DFT results

ZnPdPt in No. 107 / DFT-HSE06 / formation energy: -0.56 eV/atom
CaV2O6 in C2/m / DFT-HSE06 / formation energy: -2.70 eV/atom; vs experimental value: formation enthalpy = -2329 kJ/mol (298 K, Kubaschewski's thermochemical tables)
PdPtAuTa in No. 119 / SevenNet-0 (machine-learned potential) / formation energy: -0.43 eV/atom
Rh3NiSi8 in No. 221 / DFT (LDA) (remark: doubtful: it includes the strain energy of another functional's geometry) / formation energy: -0.53 eV/atom
zirconium(III) nitride in No. 194 / RPA@r2SCAN / formation energy: -1.80 eV/atom; vs experimental value: ZrN (Fm-3m): formation enthalpy = -87 kcal/mol (298 K)
GaLaAgCa in No. 216 / PET-OMat-S (machine-learned potential) / formation energy: -0.44 eV/atom
InScYN3 in No. 44 / DFT-r2SCAN / formation energy: -1.35 eV/atom
Pb2Sn2CaS5 in No. 44 / PET-MAD-S 1.6 (machine-learned potential) / formation energy: -0.93 eV/atom
L-Mg2NF / DFT-r2SCAN / formation energy: -2.02 eV/atom
Ga3Al2AsSb4 in Imm2 / AM05 (remark: doubtful: it includes the strain energy of another functional's geometry) / formation energy: -0.14 eV/atom
ordered AlP0.2As0.8 in No. 119 / r2SCAN+D3(BJ) / formation energy: -0.62 eV/atom
sodium zinc arsenate in No. 82 / DFT-PBEsol / formation energy: -1.55 eV/atom
HgCaSrP2 in No. 36 / DFT-PBEsol / formation energy: -0.92 eV/atom
IrRu in Pm-3m / DFT (LDA) (remark: doubtful) / formation energy: 0.66 eV/atom
Sr2CaMgO4 in Cmmm / DFT-r2SCAN / formation energy: -2.82 eV/atom
Mn2BeO3 in No. 44 / DFT-PBEsol (remark: not the ground state) / formation energy: -1.60 eV/atom
RhAu3 in No. 221 / DFT-PBEsol / formation energy: 0.16 eV/atom
ZnAuLaAs2 in No. 156 / PET-OMat-S (machine-learned potential) / formation energy: -0.69 eV/atom
NiBaGe in No. 129 / DFT-HSE06 (remark: doubtful: it includes the strain energy of another functional's geometry) / formation energy: -0.46 eV/atom
yttrium orthotantalate in No. 141 / WC (remark: doubtful: it includes the strain energy of another functional's geometry) / formation energy: -3.36 eV/atom; vs experimental value: YTaO4 (M' monoclinic, P2/c): formation enthalpy = -2067 kJ/mol (powder, 298 K, oxide melt solution calorimetry with literature oxide enthalpies)
NiVBaP2 in No. 119 / DFT-HSE06 (remark: doubtful: it includes the strain energy of another functional's geometry) / formation energy: -1.04 eV/atom
AgCu2Pd3 in No. 164 / RPA@r2SCAN / formation energy: -0.10 eV/atom
WCrCl5F in No. 1 / DFT-r2SCAN (remark: not the ground state; doubtful: it includes the strain energy of another functional's geometry) / formation energy: -1.29 eV/atom
NiCo2Ti in No. 123 / r2SCAN+rVV10 (remark: doubtful) / formation energy: -0.29 eV/atom